Formula & Space group & Case & Functional & Remark & Result & experimental value \\
\hline
InSeS & C2/m & - & r2SCAN+D3(BJ) & - & bulk modulus B$_0$ 49 GPa & - \\
SnIBr2 & C2/m & -3% biaxial strain in the (001) plane & r2SCANh & - & calculated bandgap energy 2.91 eV & - \\
MnRuRhGe & No. 216 & - & LDA & - & elastic modulus C$_{12}$ 207.9 GPa; elastic modulus C$_{44}$ 125.0 GPa; maximum local spin moment 3.143 μB; magnetocrystalline anisotropy energy (positive for an easy axis) 0.000 meV/atom; MAE per unit volume (positive for easy-axis anisotropy) 0.000 MJ/m³; orbital part of the moment on the most strongly magnetic element 0.043 μB & - \\
Al$_3$GaBP$_5$ & No. 8 & +1% uniaxial deformation along [001] & r2SCAN+rVV10 & - & calculated bandgap energy 1.30 eV & - \\
Pd$_4$NiAgSn$_2$ & No. 129 & same cell size and shape as Pd$_4$AgAuSn$_2$ & PBEsol & - & reflectance R at λ = 589 nm 52.10 %; refractive index at 589 nm 1.790; extinction coefficient at 589 nm 2.676; refractive index at 193 nm 1.551; extinction coefficient at 193 nm 1.891 & - \\
NiSe2 & Pbca & on the lattice of PdSe2 & PBEsol+DMFT & - & largest screened d-shell local moment in the paramagnetic phase 0.372 μB; highest instantaneous on-site magnetic moment of the d electrons 1.110 μB; m*/m$_{band}$ 1.677 & - \\
Ca3Fe2O5Br2 & I4/mmm & -4.5% biaxial strain in the (001) plane & rev-vdW-DF2 & - & density of states within about 0.4 eV of the Fermi energy 0.439 states/eV per atom; spin polarization near E$_F$ -40.09 %; maximum local spin moment 2.686 μB; E$_{strained}$ − E$_{unstrained}$ 39.08 meV/atom; average in-plane stress (tensile positive) -9.394 GPa & - \\
C$_{10}$H$_6$N$_4$O$_4$ & No. 69 & - & r2SCAN+D3(BJ) & doubtful & lattice constant a 5.904 angstrom & a = 6.117, b = 8.97, c = 17.25 Å (293 K, diffraction, on the paper's own axes) \\
CdPbBiSb & No. 24 & - & LDA & - & density of states within about 0.2 eV of the Fermi energy 0.171 states/eV per atom & - \\
CrN2 & P-6m2 & - & SCAN & - & heat of formation -0.30 eV/atom & - \\
chalcopyrite CuGaS$_2$ & - & +1.5% uniaxial deformation along [100] & HSE06 & - & unit-cell edge length c 10.48 angstrom; mass per unit volume 4.302 g/cm^3; average nearest-neighbour interatomic distance 2.304 angstrom; shortest center-to-vertex distance in the Cu coordination polyhedron 2.332 angstrom; longest Cu bond length in the first coordination shell 2.333 angstrom; mean transverse strain ε$_{trans}$ -0.349 % & unstrained CuGaS2 (I-42d): density 4.45 g/cm³ (single crystal); unstrained CuGaS2 (I-42d): a = 5.351, c = 10.48 Å (diffraction) \\
CuFeBr2I2 & P1 & -2% biaxial strain in the (010) plane & PET-OMat-S (machine-learned potential) & - & E$_{strained}$ − E$_{unstrained}$ 1.572 meV/atom; average in-plane stress (tensile positive) -0.357 GPa & - \\